DFT results

| Compound | Space group | System | Functional | Remark | Result | observed |
|---|---|---|---|---|---|---|
| TiWO4 | Cmmm, orthorhombic | - | PET-OMat-S (machine-learned potential) | doubtful: it relaxed to a cell whose proportions differ from the given one's by over 8% | lowest zone-center optical phonon frequency (negative if imaginary) -279.3 cm-1 | - |
| calcium selenate | Cmcm, orthorhombic | - | MACE-MPA-0 (machine-learned potential) | - | lowest zone-center optical phonon frequency (negative if imaginary) 53.63 cm-1 | - |
| Al2Mn3La3C2 | P-4m2, tetragonal | - | MACE-MPA-0 (machine-learned potential) | doubtful: it relaxed to a cell whose proportions differ from the given one's by over 8% | lowest zone-center optical phonon frequency (negative if imaginary) -146.9 cm-1 | - |
| HgCdSe2 | P3m1 | - | PBE | - | lowest zone-center optical phonon frequency (negative if imaginary) 27.08 cm-1 | - |
| SnGeO4 | Cmmm, orthorhombic | - | MACE-MPA-0 (machine-learned potential) | - | lowest zone-center optical phonon frequency (negative if imaginary) 123.2 cm-1 | - |
| CrW3O12 | Pmm2, orthorhombic | - | SevenNet-l3i5 (machine-learned potential) | - | lowest zone-center optical phonon frequency (negative if imaginary) -138.2 cm-1 | - |
| AlGaN2 | P3m1, trigonal | ε = +2% along [0001], all other strain components zero | PBEsol | - | lowest zone-center optical phonon frequency (negative if imaginary) 115.7 cm-1; mean electronic dielectric constant ε∞ 5.216; n∞ (orientational average) 2.284; birefringence (ne − no) 0.054 | Al0.5Ga0.5N (alloy, P63mc): electronic permittivity = 4.4 (film, in the basal plane, infrared ellipsometry) |
| Ni3PtSiGe3 | Pm, monoclinic | - | PET-OMat-S (machine-learned potential) | - | lowest zone-center optical phonon frequency (negative if imaginary) 86.74 cm-1 | - |
| HgMn2SSe2 | Imm2 | - | MACE-MPA-0 (machine-learned potential) | - | lowest zone-center optical phonon frequency (negative if imaginary) 29.77 cm-1 | - |
| MoWCr2N2 | P4mm | - | PET-OMat-S (machine-learned potential) | - | lowest zone-center optical phonon frequency (negative if imaginary) 120.3 cm-1 | - |
| NbTiC2 | P4/mmm, tetragonal | P = 1.5 GPa | PBE | - | lowest zone-center optical phonon frequency (negative if imaginary) 257.9 cm-1 | - |
| cubic perovskite AlBiO3 | Pm-3m, cubic | P = 4 GPa | PBEsol | - | lowest zone-center optical phonon frequency (negative if imaginary) -156.4 cm-1; mean electronic dielectric constant ε∞ 8.081; n∞ (orientational average) 2.843; birefringence (ne − no) 0.000 | - |
| Co3CdO4 | P-4m2, tetragonal | - | PET-OMat-S (machine-learned potential) | not the ground state | lowest zone-center optical phonon frequency (negative if imaginary) 65.91 cm-1 | - |
| L10 NiFe | P4/mmm | - | SevenNet-0 (machine-learned potential) | - | lowest zone-center optical phonon frequency (negative if imaginary) 172.8 cm-1 | - |
| GaAlP2 | P3m1 | - | PBE | - | lowest zone-center optical phonon frequency (negative if imaginary) 90.08 cm-1 | - |
| cesium hexafluoroniobate | R-3, rhombohedral | ε = -1.5% along [0001], all other strain components zero | PBEsol | - | lowest zone-center optical phonon frequency (negative if imaginary) 44.56 cm-1; mean electronic dielectric constant ε∞ 2.253; n∞ (orientational average) 1.501; birefringence (ne − no) 0.027 | - |